Calculated properties

TaRhPt [P63/mmc]
functional: MS-PBEl
V/N: 15.6 A^3/atom

Ba2SnPbO6 [R3, rhombohedral]
functional: TM
V/N: 16.8 A^3/atom

KCuSe [Cmcm, orthorhombic]
functional: DFT-PBEsol
V/N: 26.9 A^3/atom
experiment: KCuSe (P63/mmc): volume 24.06 Å³/atom (diffraction)

HfZrSe3Te [P3m1, trigonal]
functional: rVV10
V/N: 27.2 A^3/atom

MgPtSn [F-43m]
functional: r²SCAN+SOC
V/N: 20.7 A^3/atom

B12AsP [R3m, rhombohedral]
functional: DFT-PBEsol
V/N: 8.9 A^3/atom

Sc2FeCuCo4C2 [I4/mmm, tetragonal]
functional: vdW-DF3-opt1
V/N: 10.9 A^3/atom

Nb2CSb MAX phase [P6_3/mmc, hexagonal]
functional: MACE-MPA-0 (machine-learned potential)
V/N: 16.1 A^3/atom

ordered In0.625Ga0.375P [R3m, rhombohedral]
functional: DFT (r2SCAN)
V/N: 23.7 A^3/atom

AgAu2PSe4 [I222, orthorhombic], at p = 1.5 GPa
functional: PET-OMat-S (machine-learned potential)
V/N: 24.4 A^3/atom

ordered Mg0.5Hg0.5S [Pmn2_1, orthorhombic]
functional: LDA+SOC
V/N: 23.0 A^3/atom

Ce2NBi [P4/nmm]
functional: DFT-PBEsol
V/N: 24.1 A^3/atom

LiScS2 [I4_1/amd, tetragonal]
functional: DFT (LDA)
V/N: 16.6 A^3/atom

SnGe [P3m1], -0.75% biaxial strain in the (11-20) plane
functional: DFT (r2SCAN)
V/N: 28.5 A^3/atom

Pb2ZnSSe2 [Imm2]
functional: HISS+SOC
V/N: 28.2 A^3/atom

Hf3SnO8 [I-42m, tetragonal]
functional: r²SCAN+rVV10
V/N: 11.1 A^3/atom

Sc3Ir2Ni [Cmmm, orthorhombic]
functional: r²SCAN+rVV10
V/N: 16.2 A^3/atom

Ta4W3 [I4/mmm, tetragonal]
functional: EAM (force field)
V/N: 16.9 A^3/atom

Hg2Ge2P3Sb [C2]
functional: DFT-PBEsol
V/N: 24.1 A^3/atom

GaAlSeS [P3m1, trigonal]
functional: rev-vdW-DF2
V/N: 23.4 A^3/atom

ordered MgSe0.5Te0.5 [R3m, rhombohedral], biaxially strained by -3.6% in the (0001) plane
functional: PET-OMat-S (machine-learned potential)
V/N: 29.2 A^3/atom

BaSrSn2N4 [I-4, tetragonal], -0.5% axial strain in the [110] direction
functional: r²SCAN+rVV10
V/N: 17.5 A^3/atom

L11 PtPd
functional: DFT (r2SCAN)
V/N: 15.1 A^3/atom

BiAs3S6 [P21/m]
functional: rVV10
V/N: 23.5 A^3/atom